DFT results

Ca<sub>6</sub>In<sub>2</sub>NS (space group Fm-3m) by r2SCAN+rVV10 -> atomic volume 26.7 Å³/atom
Mg<sub>4</sub>PdAg (space group P4/mmm) by r²SCAN -> atomic volume 18.4 Å³/atom
LaAuZn<sub>2</sub>Ga (space group Imm2) by r²SCAN -> atomic volume 20.1 Å³/atom
La<sub>2</sub>MgIr<sub>3</sub>Sb<sub>4</sub> (space group P-4m2) by r²SCAN -> atomic volume 22.7 Å³/atom
CsKCd<sub>2</sub>Sb<sub>2</sub> (space group P-3m1) by r2SCAN+rVV10 -> atomic volume 36.5 Å³/atom
cesium nickel hexacyanoferrate(II) (space group Fm-3m) by r²SCAN -> atomic volume 16.6 Å³/atom
Ti<sub>2</sub>Ni (space group I4/mmm) by r²SCAN -> atomic volume 14.4 Å³/atom [observed: Ti2Ni (Fd-3m): volume = 14.94 Å³/atom (diffraction)]
Y<sub>6</sub>SbP<sub>3</sub>S<sub>2</sub> (space group C2/m) by r²SCAN -> atomic volume 23.5 Å³/atom